Calculated properties

DFT (PBE) predicts that PbTiS3 (Amm2) has an E_form of -0.84 eV per atom.
DFT (PBEsol) gives NaCl-type KI (-1.5% uniaxial strain along [110]) a strain energy E_s of 0.359 meV/atom and a uniaxial stress (+ tensile, − compressive) of -0.172 GPa.
GFN1-xTB (tight binding) predicts that NbTi3C4 (No. 215) (+1% uniaxial strain along [110]) has a strain energy E_s of 0.313 meV/atom and a uniaxial stress (+ tensile, − compressive) of 0.817 GPa.
hybrid DFT (HSE06) gives Mn2AsBr (No. 156) (on the lattice of Mn2PBr) (remark: doubtful: differences from other cells or methods may come from unequal k-meshes, smearings or other settings) a largest single-site spin moment (m_max) of 4.095 μB.
MACE-MPA-0 (machine-learned potential) gives LiNbO3-type TaLiO3 (started as Cc) a volume of 10.9 Å³/atom. In experiments on it, the volume is 10.56 Å³/atom (diffraction).
DFT (PBEsol) gives face-centered cubic Co an elastic Debye temperature θ_D of 543.3 K. When it is measured, the Debye temperature is 410 K (cubic).
GFN1-xTB (tight binding) gives AlIn2P2As (No. 156) (remark: without LO-TO splitting) a highest optical phonon frequency at Γ of 365 cm^-1.
DFT (PBEsol) gives AlInCu2Se4 (No. 82) a volume of 22.7 Å³/atom.
DFT (r2SCAN) predicts that AlIrRuTi (No. 99) (+3.6% biaxial strain in the (110) plane) has a strain energy E_s of 45.02 meV/atom and a half-trace of the in-plane stress tensor (compression negative) of 13.68 GPa.
r²SCAN+rVV10 gives AlN (-1.5% biaxial strain in the (0001) plane) (remark: without LO-TO splitting) a highest optical phonon frequency at Γ of 760 cm^-1. In the lab, AlN (F-43m) shows a highest zone-centre phonon of 646 cm⁻¹ (film, infrared spectroscopic ellipsometry).
DFT (PBEsol) predicts that ordered Ge0.25Si0.75O2 (No. 156) has an E_form of -2.30 eV per atom.
MACE-MPA-0 (machine-learned potential) gives Ni2PtPdO4 (No. 12) (remark: without LO-TO splitting) a highest optical phonon frequency at Γ of 546 cm^-1.
rev-vdW-DF2 gives BN (Fmm2) a volume of 8.9 Å³/atom. Experimentally, BN (F-43m) has a volume of 5.91 Å³/atom (diffraction).
SCAN gives ordered NbAs0.25P0.75 (No. 25) (remark: doubtful: it includes the strain energy of another functional's geometry) an E_form of -0.99 eV per atom.
PET-OMAD-S (machine-learned potential) predicts that Hg3Rb5 (No. 156) (remark: without LO-TO splitting) has a highest optical phonon frequency at Γ of 79 cm^-1.
r²SCAN+D3(BJ) predicts that GeSSe (P3m1) (remark: doubtful: it includes the strain energy of another functional's geometry) has an E_form of -0.26 eV per atom.
HSE06@PBE gives Cd2MgS3 (No. 186) (-2% biaxial strain in the (10-10) plane) a calculated minimum vertical band gap of 2.562 eV.
DFT (PBEsol) gives zinc blende BeSe (+1.5% shear strain between [110] and [001]) a strain energy E_s of 0.793 meV/atom and a σ_shear of 1.004 GPa.
GFN1-xTB (tight binding) gives β-Si3N4 (-1% uniaxial strain along [1-100]) a strain energy E_s of 0.816 meV/atom and a uniaxial stress (+ tensile, − compressive) of -2.289 GPa.
DFT (PBEsol) gives CdAu2Y (No. 225) (on the lattice of YAu2In) a calculated band-gap energy of 0.00 eV.
PBE+D3(BJ) predicts that WMoSe3Te (P3m1) (-1.5% uniaxial strain along [1-100]) has a lowest optical phonon frequency at Γ (imaginary shown as negative) of 29.39 cm^-1.
DFT (PBE) gives VNbCrN3 (No. 190) a magnetic moment per atom of 0.22 μB/atom.
PET-OMat-S+D3(BJ) (machine-learned potential) predicts that Al2B3N4P (No. 44) has a volume of 8.7 Å³/atom.
PBE+D3(BJ) predicts that ReMo3S7Se (No. 156) (+2% biaxial strain in the (0001) plane, other dimensions held) has a largest single-site spin moment (m_max) of 0.433 μB, a strain energy E_s of 7.914 meV/atom and a half-trace of the in-plane stress tensor (compression negative) of 3.932 GPa.
DFT (PBE) predicts that ordered NiGe0.25Si0.75 (No. 6) (+3% biaxial strain in the (001) plane) has a first-shell Ni bond distance (max.) of 2.911 angstrom and a strain perpendicular to the (001) plane of -2.943 %.
SevenNet-l3i5 (machine-learned potential) gives chalcopyrite LiInTe2 (I-42d) (+4.5% biaxial strain in the (001) plane) a lowest optical phonon frequency at Γ (imaginary shown as negative) of 39.83 cm^-1.
DFT (r2SCAN) gives cristobalite-type BPO4 (I-4) a calculated minimum vertical band gap of 8.467 eV.
DFT (r2SCAN) gives SnCdO2 (No. 99) a calculated band-gap energy of 0.70 eV.
DFT (r2SCAN) predicts that Bi2Ba2O5 (No. 14) (-2.4% biaxial strain in the (001) plane) has a volume of 18.4 Å³/atom.
DFT (PBEsol) gives Si7C (No. 156) a density of states within about 0.2 eV of the Fermi energy of 0.107 states/eV per atom.
DFT (PBEsol) gives ZnIn2Se4 (I-4) (remark: doubtful) a static dielectric constant κ of 11.8.
DFT (PBE) gives wurtzite AlSb (No. 186) (-2.4% biaxial strain in the (0001) plane) a lowest optical phonon frequency at Γ (imaginary shown as negative) of 45.89 cm^-1.